First-principles data

rhombohedral MoS2, two-dimensional (2D) nanosheet, layer number N = 1
functional: HSE06@PBE
ionization energy: 6.0 eV
measured: MoS2 (2H monolayer, P63/mmc): ionisation energy = 6.02 eV (monolayer, UPS)

Ge2Sb2Se5 (P-3m1, #164), two-dimensional (2D) nanosheet, layer number N = 1
functional: r²SCAN+rVV10
ionization energy: 5.3 eV

scandium indium oxide (ScInO3) (R3c, #161)
functional: PBEsol
V/N: 12 Å3/atom

magnesium cadmium telluride (MgCd2Te3) (Imm2, #44), (010) surface plane, film 6.9 angstroms in thickness
functional: PBE+D3
electron affinity: 3.7 eV

Na3Li3CdBr8 (C2/m)
functional: r²SCAN+D3(BJ)
remark: doubtful
hole conductivity effective mass (directional harmonic mean): 1.508 m_0

barium silicide (BaSi) (Cmcm, #63), (001) surface plane, film 4.1 angstroms in thickness
functional: PBE
calculated bandgap: 0.0 eV

MgCdZn2O4 (P1)
functional: PBEsol
unit-cell parameter a: 3.303 angstrom
unit-cell parameter b: 5.737 angstrom
unit-cell edge length c: 5.754 angstrom

InAl3AsBi3(010) (Cm, #8), film 11.1 angstroms in thickness
functional: HSE06
calculated bandgap: 0.8 eV